Relaxed structures from a DFT study of interstitial N in Ga2O3 (R-3c)

They can include metastable forms and reference structures, such as a clean host or a free molecule. Learned potentials proposed many of the starting structures, and made any amorphous part.

A periodic cell (Ga32NO48, charge -1), relaxed in r2SCAN with forces of up to 0.21 eV/Å left:
81
Lattice="-4.9855 -8.6352 0 -9.971 0 0 -4.9855 -2.8784 -8.9624" pbc="T T T"
Ga -9.969 -8.603 -8.667
Ga -14.949 -8.635 -8.618
Ga -12.445 -4.331 -8.63
Ga -7.403 -4.292 -8.564
O -11.704 -11.193 -8.077
O -6.473 -5.846 -7.865
O -13.991 -10.075 -7.808
O -8.959 -10.03 -7.846
O -16.678 -8.782 -7.813
O -11.693 -8.715 -7.847
O -14.178 -7.075 -7.789
O -9.196 -7.059 -7.811
O -11.449 -5.753 -7.806
O -14.172 -4.46 -7.819
O -9.168 -4.432 -7.793
O -11.699 -2.754 -7.816
Ga -4.955 -2.815 -7.138
Ga -12.43 -7.211 -6.981
Ga -7.467 -7.216 -6.982
Ga -9.965 -2.876 -6.971
Ga -17.442 -10.084 -6.392
Ga -12.433 -10.126 -6.446
Ga -14.922 -5.821 -6.353
Ga -9.961 -5.763 -6.388
O -6.325 -3.813 -6.387
O -15.727 -10.217 -5.561
O -10.709 -10.18 -5.597
O -13.195 -8.544 -5.577
O -8.23 -8.528 -5.571
O -15.94 -7.285 -5.575
O -10.922 -7.214 -5.568
O -13.152 -5.93 -5.573
O -8.241 -5.92 -5.555
O -10.737 -4.204 -5.569
O -13.449 -2.902 -5.626
O -8.513 -2.854 -5.528
N -5.697 -4.471 -5.228
Ga -14.926 -8.669 -4.747
Ga -9.96 -8.659 -4.748
Ga -12.479 -4.326 -4.746
Ga -7.535 -4.345 -4.693
Ga -12.439 -7.207 -4.167
Ga -7.459 -7.221 -4.152
Ga -9.984 -2.875 -4.151
Ga -5.011 -2.929 -4.183
O -14.183 -7.329 -3.356
O -6.496 -8.662 -3.319
O -11.485 -8.643 -3.32
O -9.212 -7.34 -3.336
O -11.687 -5.64 -3.331
O -9.005 -4.319 -3.323
O -3.952 -4.326 -3.281
O -11.707 -3.004 -3.331
O -6.751 -2.987 -3.282
O -4.242 -1.352 -3.346
O -9.224 -1.308 -3.31
O -6.78 -5.715 -3.181
Ga -9.966 -5.771 -2.504
Ga -4.976 -5.761 -2.526
Ga -7.488 -1.436 -2.489
Ga -2.51 -1.448 -2.48
Ga -14.962 -8.636 -1.921
Ga -9.978 -8.648 -1.934
Ga -12.451 -4.314 -1.905
Ga -7.458 -4.307 -1.896
O -13.219 -8.762 -1.087
O -8.254 -8.762 -1.143
O -10.719 -7.076 -1.095
O -5.698 -7.036 -1.131
O -13.418 -5.754 -1.087
O -8.48 -5.729 -1.075
O -10.714 -4.461 -1.097
O -5.712 -4.417 -1.091
O -8.232 -2.757 -1.07
O -3.222 -2.74 -1.071
O -10.933 -1.447 -1.08
O -5.958 -1.434 -1.072
Ga -7.484 -7.163 -0.376
Ga -12.446 -7.192 -0.275
Ga -9.963 -2.894 -0.252
Ga -4.946 -2.855 -0.256

A periodic cell (Ga32NO48, charge +1, atomic moments summing to 1.7 μB), relaxed in r2SCAN with forces of up to 0.52 eV/Å left:
81
Lattice="-4.9855 -8.6352 0 -9.971 0 0 -4.9855 -2.8784 -8.9624" pbc="T T T"
Ga -14.967 -8.609 -8.657
Ga -12.483 -4.3 -8.651
Ga -7.505 -4.283 -8.668
Ga -9.993 -8.628 -8.574
O -13.995 -10.05 -7.86
O -6.524 -5.734 -7.85
O -6.747 -2.712 -7.864
O -9.012 -10.08 -7.833
O -16.693 -8.77 -7.824
O -11.741 -8.73 -7.842
O -14.224 -7.04 -7.831
O -9.248 -7.037 -7.837
O -11.509 -5.747 -7.847
O -14.221 -4.433 -7.823
O -9.237 -4.418 -7.837
O -11.728 -2.741 -7.826
Ga -7.494 -7.191 -7.084
Ga -12.505 -7.161 -6.999
Ga -5.024 -2.872 -7.013
Ga -9.997 -2.848 -7.024
Ga -12.5 -10.03 -6.46
Ga -17.48 -10.091 -6.42
Ga -15.008 -5.746 -6.411
Ga -10.011 -5.736 -6.436
O -8.344 -8.536 -5.659
O -15.755 -10.187 -5.592
O -10.788 -10.217 -5.604
O -13.249 -8.482 -5.599
O -15.999 -7.242 -5.646
O -10.99 -7.18 -5.605
O -13.276 -5.871 -5.567
O -8.261 -5.876 -5.622
O -10.756 -4.174 -5.594
O -5.827 -4.155 -5.633
O -13.485 -2.884 -5.584
O -8.528 -2.8 -5.628
Ga -7.613 -4.218 -4.878
Ga -10.07 -8.668 -4.785
Ga -14.97 -8.622 -4.769
Ga -12.484 -4.306 -4.756
Ga -7.637 -7.379 -4.317
Ga -12.454 -7.182 -4.182
Ga -5.004 -2.895 -4.169
Ga -10.021 -2.835 -4.183
O -5.838 -5.693 -3.798
O -11.505 -8.646 -3.364
O -6.52 -8.61 -3.378
O -9.286 -7.334 -3.385
N -7.016 -5.727 -3.356
O -9.026 -4.275 -3.371
O -6.758 -3.049 -3.36
O -9.235 -1.294 -3.355
O -4.253 -1.302 -3.369
O -14.11 -7.36 -3.269
O -11.713 -5.605 -3.342
O -3.936 -4.255 -3.288
O -11.711 -2.962 -3.344
Ga -9.973 -5.744 -2.539
Ga -7.5 -1.424 -2.534
Ga -2.516 -1.408 -2.528
Ga -4.658 -5.768 -2.312
Ga -14.952 -8.636 -1.928
Ga -9.993 -8.629 -1.949
Ga -12.383 -4.223 -1.921
Ga -7.511 -4.234 -1.869
O -13.218 -8.752 -1.091
O -8.244 -8.733 -1.143
O -10.723 -7.053 -1.12
O -5.707 -7.031 -1.117
O -8.452 -5.73 -1.136
O -5.73 -4.458 -1.142
O -10.689 -4.417 -1.105
O -8.259 -2.701 -1.101
O -3.253 -2.708 -1.097
O -10.964 -1.41 -1.114
O -5.981 -1.438 -1.128
O -13.328 -5.674 -0.994
Ga -12.433 -7.206 -0.26
Ga -7.481 -7.174 -0.315
Ga -4.996 -2.863 -0.299
Ga -9.988 -2.837 -0.262

A periodic cell (Ga32NO48, charge +3), relaxed in r2SCAN with forces of up to 0.17 eV/Å left:
81
Lattice="-4.9855 -8.6352 0 -9.971 0 0 -4.9855 -2.8784 -8.9624" pbc="T T T"
Ga -7.478 -4.32 -8.787
Ga -14.987 -8.67 -8.644
Ga -9.929 -8.646 -8.643
Ga -12.478 -4.279 -8.642
O -13.965 -10.08 -7.85
O -11.741 -8.658 -7.914
O -14.094 -7.091 -7.911
O -11.553 -5.837 -7.908
O -8.981 -10.074 -7.846
O -16.696 -8.776 -7.846
O -9.219 -7.055 -7.848
O -6.518 -5.723 -7.813
O -14.209 -4.457 -7.848
O -9.167 -4.446 -7.809
O -6.744 -2.782 -7.816
O -11.717 -2.743 -7.845
Ga -7.483 -7.234 -7.058
Ga -10.001 -2.859 -7.057
Ga -4.955 -2.866 -7.058
Ga -12.463 -7.197 -6.803
Ga -12.482 -10.004 -6.46
Ga -14.884 -5.778 -6.458
Ga -10.024 -5.811 -6.457
Ga -17.45 -10.078 -6.413
Ga -7.481 -4.32 -5.76
O -8.277 -5.955 -5.665
O -5.667 -4.195 -5.669
O -8.494 -2.81 -5.665
O -15.709 -10.192 -5.611
O -10.763 -10.226 -5.621
O -13.233 -8.499 -5.56
O -8.251 -8.515 -5.611
O -15.936 -7.157 -5.619
O -10.954 -7.214 -5.556
O -13.204 -5.884 -5.558
O -10.693 -4.213 -5.619
O -13.434 -2.892 -5.609
Ga -9.98 -8.675 -4.769
Ga -14.984 -8.609 -4.771
Ga -12.425 -4.309 -4.768
Ga -7.521 -7.197 -4.243
Ga -4.966 -2.916 -4.243
Ga -9.951 -2.844 -4.242
Ga -12.463 -7.198 -4.056
N -7.478 -4.319 -3.752
O -6.512 -8.592 -3.385
O -9.213 -7.317 -3.36
O -4.015 -4.323 -3.362
O -11.662 -3.02 -3.381
O -9.21 -1.317 -3.36
O -4.263 -1.345 -3.383
O -11.505 -8.702 -3.337
O -14.243 -7.278 -3.337
O -11.645 -5.615 -3.336
O -6.884 -5.521 -3.265
O -8.815 -4.232 -3.264
O -6.735 -3.204 -3.268
Ga -2.494 -1.441 -2.614
Ga -9.907 -5.776 -2.471
Ga -5.004 -5.695 -2.472
Ga -7.528 -1.492 -2.47
Ga -10.011 -8.663 -1.955
Ga -14.96 -8.595 -1.956
Ga -12.426 -4.341 -1.954
O -8.261 -8.8 -1.157
O -3.212 -2.761 -1.155
O -10.966 -1.406 -1.155
O -13.233 -8.769 -1.115
O -10.724 -7.084 -1.115
O -5.776 -7.043 -1.12
O -8.473 -5.805 -1.062
O -13.438 -5.75 -1.115
O -10.686 -4.438 -1.119
O -5.697 -4.441 -1.061
O -8.265 -2.721 -1.059
O -5.975 -1.486 -1.117
Ga -7.478 -4.323 -0.594
Ga -7.501 -7.283 -0.311
Ga -12.465 -7.2 -0.315
Ga -4.903 -2.859 -0.309
Ga -10.032 -2.823 -0.309

A periodic cell (Ga32NO48, atomic moments summing to 0.8 μB), relaxed in r2SCAN with forces of up to 0.21 eV/Å left:
81
Lattice="-4.9855 -8.6352 0 -9.971 0 0 -4.9855 -2.8784 -8.9624" pbc="T T T"
Ga -9.953 -8.612 -8.675
Ga -14.945 -8.643 -8.643
Ga -12.461 -4.32 -8.638
Ga -7.44 -4.324 -8.607
O -6.459 -5.822 -7.859
O -6.705 -2.673 -7.929
O -13.975 -10.075 -7.825
O -8.965 -10.04 -7.842
O -16.676 -8.77 -7.824
O -11.675 -8.764 -7.838
O -14.134 -7.088 -7.836
O -9.2 -7.058 -7.82
O -11.458 -5.752 -7.825
O -14.206 -4.436 -7.813
O -9.183 -4.437 -7.791
O -11.704 -2.751 -7.824
Ga -4.962 -2.811 -7.08
Ga -12.389 -7.227 -6.997
Ga -7.47 -7.203 -6.994
Ga -9.977 -2.87 -6.987
Ga -17.448 -10.069 -6.408
Ga -12.462 -10.101 -6.417
Ga -14.839 -5.908 -6.437
Ga -9.975 -5.764 -6.397
O -6.425 -4.025 -6.045
O -15.746 -10.192 -5.57
O -10.714 -10.246 -5.594
O -13.205 -8.528 -5.585
O -8.236 -8.517 -5.58
O -15.937 -7.251 -5.597
O -10.912 -7.236 -5.585
O -13.104 -5.943 -5.59
O -10.737 -4.196 -5.572
O -13.438 -2.889 -5.609
O -8.27 -5.912 -5.539
O -8.566 -2.808 -5.546
N -5.382 -4.476 -5.273
Ga -9.959 -8.67 -4.758
Ga -14.941 -8.648 -4.75
Ga -12.467 -4.332 -4.746
Ga -7.703 -4.292 -4.665
Ga -12.436 -7.208 -4.168
Ga -7.476 -7.206 -4.167
Ga -10.037 -2.83 -4.155
Ga -4.968 -2.899 -4.096
O -14.191 -7.312 -3.362
O -11.477 -8.654 -3.342
O -6.5 -8.632 -3.329
O -9.209 -7.336 -3.329
O -11.688 -5.641 -3.331
O -6.753 -5.61 -3.336
O -9.055 -4.278 -3.291
O -3.932 -4.315 -3.254
O -11.725 -2.992 -3.325
O -6.755 -3.012 -3.342
O -9.227 -1.293 -3.32
O -4.229 -1.321 -3.332
Ga -9.973 -5.776 -2.504
Ga -4.981 -5.75 -2.531
Ga -7.486 -1.437 -2.507
Ga -2.494 -1.428 -2.483
Ga -14.953 -8.621 -1.93
Ga -9.968 -8.641 -1.924
Ga -12.449 -4.318 -1.895
Ga -7.468 -4.31 -1.888
O -13.216 -8.761 -1.098
O -8.238 -8.77 -1.106
O -10.717 -7.076 -1.097
O -5.732 -7.042 -1.137
O -13.428 -5.763 -1.087
O -8.451 -5.756 -1.103
O -10.714 -4.462 -1.092
O -5.724 -4.426 -1.105
O -8.231 -2.743 -1.083
O -3.228 -2.739 -1.068
O -10.937 -1.433 -1.096
O -5.961 -1.442 -1.098
Ga -12.447 -7.195 -0.277
Ga -7.471 -7.194 -0.307
Ga -9.972 -2.882 -0.288
Ga -4.963 -2.858 -0.258
